{"compound": "ordered Si₀.₅Ge₀.₅C", "space_group": "P6̄m2, #187", "system": "-0.75% biaxial strain in the (10-10) plane", "method": "HSE06", "remark": "doubtful: it includes the strain energy of another functional's geometry", "energy relative to the unstrained cell [meV/atom]": 0.843}
{"compound": "ordered Cd₀.₂₅Zn₀.₇₅S", "space_group": "P3m1, #156", "system": "+2.4% uniaxial strain along [0001]", "method": "Stillinger-Weber (force field)", "volume [Å³ per atom]": 21.2}
{"compound": "AlBa₄FeNb₂O₁₂", "space_group": "Amm2, #38", "system": "+3% uniaxial strain along [010]", "method": "CHGNet 0.3.0 (machine-learned potential)", "remark": "doubtful", "volume [Å³ per atom]": 13.8}
{"compound": "In2SeS", "space_group": "Pmn21", "system": "at 6 GPa", "method": "PET-OMat-S (machine-learned potential)", "volume [Å³ per atom]": 22.4}
{"compound": "ordered Ge₀.₂₅Si₀.₇₅", "space_group": "P4̄m2, #115", "method": "GW (G0W0 from LDA)", "calculated band gap [eV]": 0.89}
{"compound": "ordered Cd₀.₅Zn₀.₅O", "space_group": "P3m1, #156", "system": "+2% biaxial strain in the (0001) plane, other dimensions held", "method": "PBE", "remark": "doubtful: the gap is so narrow that the bands may be crossed or inverted", "calculated smallest direct gap [eV]": 0.051}
{"compound": "CSi", "space_group": "Pmma, #51", "system": "on the lattice of GeC", "method": "rev-vdW-DF2", "density of states within about 0.2 eV of the Fermi level [states/eV per atom]": 0.133}
{"compound": "AgBr₂K", "space_group": "P3̄m1, #164", "system": "+0.75% biaxial strain in the (0001) plane", "method": "PBEsol", "static dielectric constant": 8.4}
{"compound": "Cd5HgS6", "space_group": "P3m1", "system": "+3.38% shear strain between [0001] and [11-20]", "method": "GLLB-SC", "electron effective mass [electron masses]": 0.15}
{"compound": "CdTaVO6", "space_group": "P-1", "method": "LDA", "volume [Å³ per atom]": 12.2}
{"compound": "CdHgS2", "space_group": "P-4m2", "method": "PBE+D4", "remark": "doubtful: the gap is so narrow that the bands may be inverted", "hole mass (harmonic mean over directions) [m_e]": 0.107}
{"compound": "TaNbVN3", "space_group": "P3m1", "system": "at 8 GPa", "method": "revPBE", "density of states within about 0.4 eV of the Fermi level [states/eV per atom]": 0.291}
{"compound": "MoNiSi", "space_group": "F4̄3m, #216", "method": "r²SCAN", "magnetic moment [μB per atom]": 0.62}
{"compound": "Co₂CuNi", "space_group": "R3m, #160", "system": "+1.6% biaxial strain in the (10-10) plane", "method": "PBEsol", "density of states within about 0.2 eV of the Fermi level [states/eV per atom]": 0.896, "mean Fermi velocity [10⁵ m/s]": 3.216, "spin polarisation near the Fermi level [%]": -60.84, "largest spin moment on one atom [μB]": 1.618, "energy relative to the unstrained cell [meV/atom]": 6.198, "mean in-plane stress, positive in tension [GPa]": 5.743}
{"compound": "Ni₂Si₂Y", "space_group": "I4/mmm, #139", "system": "at 2 GPa", "method": "PBEsol", "lattice constant a [Å]": 3.907, "lattice constant c [Å]": 9.413, "density [g/cm³]": 6.066, "mean distance to the nearest neighbour [Å]": 2.419, "shortest distance from Si to its first shell of neighbours [Å]": 2.271, "longest distance from Si to its first shell of neighbours [Å]": 2.392, "measured": "Ni2Si2Y (I4/mmm) at ambient pressure: a = 3.963, c = 9.544 Å (powder X-ray diffraction)"}
{"compound": "Rb3CoF6", "space_group": "I4/mmm", "method": "PET-OMat-S (machine-learned potential)", "lowest optical phonon at the zone centre (negative if imaginary) [cm⁻¹]": -109.1}